Computed values

Cr₃N₂ (R3̄m, No. 166) / PBEsol (remark: doubtful) / mean atomic volume 9.1 Å^3/atom
Al₄AsO₃ (I4/mmm, No. 139) / r2SCAN / mean atomic volume 13.5 Å^3/atom
Ca₂HgNAs (P4/mmm, No. 123) / HSE06 / mean atomic volume 20.4 Å^3/atom
Cd2Hg2ZnSe5 (Cm) / PET-MAD-S 1.6 (machine-learned potential) / mean atomic volume 27.8 Å^3/atom
Cd2ZnS2Te (I-4m2) / r2SCAN / mean atomic volume 26.2 Å^3/atom
NbPtCu4 (F-43m), -0.8% biaxial strain in the (110) plane / PBEsol / mean atomic volume 12.6 Å^3/atom
TaRhRuCu (F-43m) / WC / mean atomic volume 14.1 Å^3/atom
TiV₅Al₂C₄ (P3m1, No. 156) / PBEsol / mean atomic volume 11.0 Å^3/atom
CsIF (I4/mmm, No. 139) / r2SCAN / mean atomic volume 34.4 Å^3/atom
Ge₂N₂O (Cmc2₁, No. 36) / BLYP / mean atomic volume 14.8 Å^3/atom [expt.: volume 13.68 Å³/atom (diffraction)]
HfZrZnN (C2/m, No. 12) / r2SCAN / mean atomic volume 15.6 Å^3/atom
TiPt4Al (Cmmm) / r2SCAN / mean atomic volume 15.1 Å^3/atom
Mg₂Al₂Se₅ (P3̄m1, No. 164) / LDA / mean atomic volume 22.7 Å^3/atom
MgGeN₂ (magnesium germanium nitride) (I4̄2d, No. 122), at p = 3 GPa / PET-OMat-S (machine-learned potential) / mean atomic volume 11.8 Å^3/atom
ordered Mg₀.₂₅Cd₀.₇₅F₂ (Immm, No. 71) / r2SCAN / mean atomic volume 14.1 Å^3/atom
Ac2YTl3Te6 (C2/m), +2% biaxial strain in the (010) plane / PBEsol / mean atomic volume 37.5 Å^3/atom
alpha-selenium(IV) oxide / SevenNet-0+D3(BJ) (machine-learned potential) / mean atomic volume 14.7 Å^3/atom [expt.: volume 14.58 Å³/atom (139 K, diffraction)]
Ta4CoSi (I422), +0.8% uniaxial strain along [110] / HSE03+SOC / mean atomic volume 15.7 Å^3/atom
Cu2HgGeTeSSe2 (P1) / PET-OMAD-S (machine-learned potential) / mean atomic volume 23.1 Å^3/atom
KLuO₂ (R3̄m, No. 166) / PBEsol+D4 / mean atomic volume 14.8 Å^3/atom
TiWAu (P3̄m1, No. 164) / vdW-DF-cx / mean atomic volume 16.0 Å^3/atom
ordered Cd₀.₂Hg₀.₈S₀.₆Te₀.₄ (Cm, No. 8) / optB88-vdW / mean atomic volume 30.3 Å^3/atom
Na2HgSiSe4 (I-42m) / MACE-MPA-0 (machine-learned potential) / mean atomic volume 29.4 Å^3/atom
CuAl₂Se₃Br (Cm, No. 8) / r2SCAN / mean atomic volume 24.5 Å^3/atom
CuBS2 (I-42d) / PET-OMAD-S (machine-learned potential) / mean atomic volume 13.8 Å^3/atom
K₃BrI₂ (P3̄m1, No. 164) / PBEsol / mean atomic volume 40.4 Å^3/atom
HfCr₅Ga₂ (P4̄m2, No. 115) / PBEsol / mean atomic volume 12.9 Å^3/atom
InNbO₄ (indium orthoniobate) (Pnc2, No. 30), (001) in-plane biaxial strain of -2.4% / PBEsol / mean atomic volume 11.8 Å^3/atom [expt.: unstrained InNbO4 (P2/c): volume 11.96 Å³/atom (diffraction)]
Ta₄MnCo (I422, No. 97) / r2SCAN / mean atomic volume 15.6 Å^3/atom
Ga5N4As (R3m) / PBEsol / mean atomic volume 13.2 Å^3/atom
SnGeSiO₆ (P312, No. 149) / optB88-vdW / mean atomic volume 9.9 Å^3/atom
zircon-type bismuth orthovanadate, (001) in-plane biaxial strain of +0.8% / PBEsol / mean atomic volume 14.4 Å^3/atom [expt.: unstrained BiVO4 (I41/amd): volume 14.63 Å³/atom (diffraction)]